First-principles data

SCAN predicts that alpha-GeTe in R3m (+2.4% uniaxial strain along [0001]) has a calculated smallest direct gap of 0.608 eV. LDA predicts that TiSiN2O in Cc, No. 9 (+0.5% axial strain in the [001] direction) has a calculated band gap of 2.4 eV. In experiments on SnO2 (P42/mnm), the band gap is 3.6 eV (300 K, optical). HSE06@PBE predicts that SnO2 in P3221, No. 154 has a calculated smallest direct gap of 3.392 eV. LDA predicts that Zr2CN in R-3m, No. 166 has a density of states within about 0.4 eV of the Fermi level of 0.256 states/eV per atom. LDA predicts that PtAu in P4/mmm has a density of states within about 0.2 eV of the Fermi level of 0.798 states/eV per atom. PBEsol predicts that B20 CoSi ((001) biaxial strain, ε∥ = +1%, ε⊥ = 0) has an energy relative to the unstrained cell of 3.398 meV/atom and a mean in-plane stress, positive in tension of 5.323 GPa. PBE gives MnFe3 in Pm-3m, No. 221 (+0.5% isotropic strain within the (001) plane) (remark: doubtful) a density of states within about 0.2 eV of the Fermi level of 1.674 states/eV per atom, a mean Fermi velocity of 2.656 10⁵ m/s, an energy relative to the unstrained cell of 0.749 meV/atom and a mean in-plane stress, positive in tension of 1.958 GPa. PET-OMat-S (machine-learned potential) gives IrPdNi2Si2Ge2 in Pm, No. 6 (-1.5% isotropic strain within the (001) plane) a volume of 14 Å³/atom.